tetragonal SrMnBi2 [P4/nmm] by MACE-MPA-0 (machine-learned potential) → V/N 30 Å^3/atom [measured: SrMnBi2 (I4/mmm): volume 30.32 Å³/atom (diffraction)]
rutile (TiO2), uniaxial strain ε = -2.4% along [001] by Buckingham (force field) → V/N 10 Å^3/atom [measured: unstrained TiO2 (P42/mnm): volume 10.41 Å³/atom (diffraction)]
monoclinic ordered Zr0.25Ti0.75O2 [Cm] by vdW-DF-C09 → mh* (harmonic average over directions) 2.721 m0
ScTaO4 [P-4m2], at 7.5 GPa by DFT (LDA) (remark: doubtful) → average nearest-neighbor distance ⟨dNN⟩ 1.988 angstrom, minimum first-shell distance around Ta 1.957 angstrom, first-shell Ta bond distance (max.) 1.957 angstrom
Pt [Fm-3m] by DFT-PBE → bulk modulus B0 253 GPa [measured: bulk modulus 278 GPa (compressibility)]
hexagonal Y2LuScO6 [P-6m2] by DFT-PBEsol → static dielectric constant ε0 33
tetragonal LiCuBr2 [P-4m2], -0.75% isotropic strain within the (001) plane by PBE+D3(BJ) → out-of-plane strain normal to (001) 1.326 %
Ta3CN2 [C2/m], +1% uniaxial strain along [100], other dimensions held by DFT-r2SCAN → N(E) within ~0.4 eV of EF 0.342 states/eV per atom, energy relative to the unstrained structure 1.655 meV/atom, uniaxial stress (tension positive) 5.037 GPa
monoclinic Ba2LaNbO6 [C2/m], -3% isotropic strain within the (001) plane by WC → calculated electronic band gap 3.0 eV
TaVSi2 [R-3m] by DFT-PBE → enthalpy of formation 0.0 eV/atom
hexagonal Ag6CSe [P-6m2] by PET-OMAD-S (machine-learned potential) → wavenumber of the lowest-lying optical phonon at the Brillouin zone centre (negative if imaginary) -220.1 1/cm
rhombohedral ordered Ge2.5Si0.5N4 [R-3m] by DFT (LDA) → me* 0.37 m0